B<sub>2</sub>SbN (space group P-4m2, tetragonal) | HSE03 | calculated band-gap energy 0.00 eV
Ti2CS2 (space group I4/mmm) | HSE06 | calculated band-gap energy 0.00 eV
hexagonal CdSe | GW (G0W0@PBE) | calculated band-gap energy 1.32 eV [measured: band gap 1.74 eV (hexagonal)]
RbCuTe (space group P4/nmm, tetragonal), +1% biaxial strain in the (001) plane | HSE06 | calculated band-gap energy 1.18 eV
CoSbS (space group P2<sub>1</sub>3, cubic), -1.5% uniaxial strain along [001], other dimensions held | PBE0 (remark: doubtful: the step to a band edge, which was taken from another method's bands, may not hold here) | calculated band-gap energy 2.18 eV [measured: unstrained CoSbS (pararammelsbergite type, Pbca): band gap 0.5 eV (thermal gap, from data above 600 K, resistivity vs temperature)]
PbZrO<sub>3</sub> (space group Pm-3m, cubic), at 5 GPa | r2SCAN | calculated band-gap energy 2.91 eV
Pb<sub>4</sub>Sn<sub>2</sub>Bi<sub>2</sub>O<sub>13</sub> (space group Imm2, orthorhombic) | HSE06 | calculated band-gap energy 1.96 eV
HfIr3Rh3As4 (space group Amm2) | PBE | calculated band-gap energy 0.00 eV
MgCl<sub>2</sub> (space group P4<sub>2</sub>/mnm, tetragonal) | PBE | calculated band-gap energy 4.51 eV [measured: MgCl2 (R-3m): band gap 9.2 eV]
CsInClBr (space group P4mm, tetragonal) | GW (G0W0@PBE) | calculated band-gap energy 4.11 eV
FeCl<sub>2</sub> (space group Fm-3m, cubic) | rev-vdW-DF2 (remark: not the ground state) | calculated band-gap energy 0.00 eV
HfSiO<sub>4</sub> (space group P-6m2, hexagonal), +1% biaxial strain in the (10-10) plane | HSEsol | calculated band-gap energy 6.34 eV [measured: unstrained HfSiO4 (amorphous): band gap 6.0 eV]
SrSnO<sub>2</sub> (space group P4mm, tetragonal), on the lattice of BaSnO2 | HSEsol | calculated band-gap energy 1.37 eV
Mg<sub>2</sub>Zn<sub>2</sub>Si<sub>4</sub>P<sub>3</sub>N<sub>5</sub> (space group P1, triclinic) | HSE06 | calculated band-gap energy 2.67 eV
SrPbCrNbO<sub>6</sub> (space group F-43m, cubic), -2.25% biaxial strain in the (001) plane | HSE06 | calculated band-gap energy 2.98 eV
YTaO<sub>4</sub> (space group P2<sub>1</sub>, monoclinic), +1% biaxial strain in the (010) plane, other dimensions held | HSE06@PBE | calculated band-gap energy 5.10 eV [measured: unstrained YTaO4 (phase not stated): optical gap 5.0 eV (luminescence excitation spectrum)]
HfSiC<sub>2</sub> (space group P6<sub>3</sub>mc, hexagonal) | PBE | calculated band-gap energy 1.06 eV
cubic GaP, +2% uniaxial strain along [110], other dimensions held | PBEsol | calculated band-gap energy 1.34 eV [measured: unstrained GaP (zincblende, F-43m): band gap 2.2 eV (300 K)]
InGa2P2As (space group Imm2), +2.4% uniaxial strain along [100] | GW (G0W0@PBE) | calculated band-gap energy 1.47 eV
1T-HfS2 (space group P-3m1) | GW (G0W0@PBE) | calculated band-gap energy 1.73 eV [measured: band gap 1.96 eV]
Co<sub>3</sub>Ni<sub>2</sub>Si<sub>10</sub> (space group C2/m, monoclinic), -2% uniaxial strain along [100] | LDA | calculated band-gap energy 0.00 eV
LaNbO<sub>4</sub> (space group P-4m2, tetragonal) | HSE03 | calculated band-gap energy 2.47 eV [measured: LaNbO4 (monoclinic fergusonite, C2/c): band gap 4.35 eV (powder, UV-vis diffuse reflectance)]
Rb<sub>2</sub>PdF<sub>6</sub> (space group Fm-3m, cubic), -3% biaxial strain in the (001) plane | PBEsol | calculated band-gap energy 2.10 eV
Bi<sub>2</sub>S<sub>3</sub>, two-dimensional crystal, +2% biaxial strain in its plane | SCAN | calculated band-gap energy 1.51 eV
ordered Ge<sub>0.75</sub>Si<sub>0.25</sub> (space group R3m, rhombohedral), +1.2% biaxial strain in the (11-20) plane | HSEsol (remark: doubtful: the step to a band edge, which was taken from another method's bands, may not hold here) | calculated band-gap energy 0.72 eV
ordered SnHf<sub>0.5</sub>Ti<sub>0.5</sub>O<sub>3</sub> (space group I4mm, tetragonal), at 4 GPa | r2SCAN | calculated band-gap energy 1.73 eV
ordered In<sub>0.5</sub>Ga<sub>0.25</sub>Al<sub>0.25</sub>N (space group P3m1, trigonal), -2.4% uniaxial strain along [0001] | PBE0@PBE | calculated band-gap energy 2.27 eV
Li3PTe4 (space group I-42m) | PBE | calculated band-gap energy 0.79 eV
In2PCl (space group P-6m2), at 1 GPa | HSE06@PBE | calculated band-gap energy 0.85 eV
ordered CdSe<sub>0.5</sub>Te<sub>0.5</sub> (space group P3m1, trigonal), -1.5% biaxial strain in the (0001) plane | mBJ | calculated band-gap energy 1.31 eV
PbBeSSe (space group P6<sub>3</sub>mc, hexagonal) | r2SCAN | calculated band-gap energy 0.53 eV
CSi<sub>11</sub> (space group Pmm2, orthorhombic) | rev-vdW-DF2 | calculated band-gap energy 0.00 eV